Simulation summary

DFT-PBEsol predicts that TaHfN [P3m1, No. 156] (keeping the HfZrN lattice) has a phonon-limited resistivity at 300 K of 34.2 μΩ cm.
r2SCAN+D3(BJ) gives ZnS [R-3m, No. 166] a volume of 20.0 Å³ per atom. Experimentally, ZnS (P63mc) has a volume of 19.81 Å³/atom (diffraction).
mBEEF gives SnPd5 [C2, No. 5] a volume of 15.4 Å³ per atom.
PET-OMAD-S (machine-learned potential) predicts that VTi4ZrN6 [P3m1, No. 156] has a formation energy of -1.81 eV per atom.
DFT-HSE06 gives Bi2O2Te [I4/mmm, No. 139] (-0.8% (001) biaxial strain) a theoretical smallest direct gap of 1.794 eV, an energy relative to the unstrained cell of 1.568 meV/atom and a mean in-plane stress, positive in tension of -1.544 GPa.
OFR2 gives Zn3PbTeSSe2 [Cm, No. 8] a volume of 25.1 Å³ per atom.
vdW-DF-C09 predicts that BaS3 [P-421m, No. 113] has a volume of 23.9 Å³ per atom. Experimentally, BaS3 (P21212) has a volume of 24.16 Å³/atom (diffraction).
WC predicts that InGaPBi [P3m1, No. 156] has a theoretical band gap of 0.00 eV.
MACE-MPA-0 (machine-learned potential) predicts that HfCu2Ba2Se3S2 [C2/m, No. 12] has a formation energy of -1.34 eV per atom.
DFT-PBEsol gives BePbPAs [I212121] a bulk modulus of 65 GPa.
DFT-r2SCAN predicts that HgLi4N2 [R-3m, No. 166] has an electron effective mass of 0.48 electron masses.
DFT-HSE06 gives YGaK2O4 [P2/m, No. 10] a mean distance from the Y site to its 6 nearest neighbours of 2.253 Å.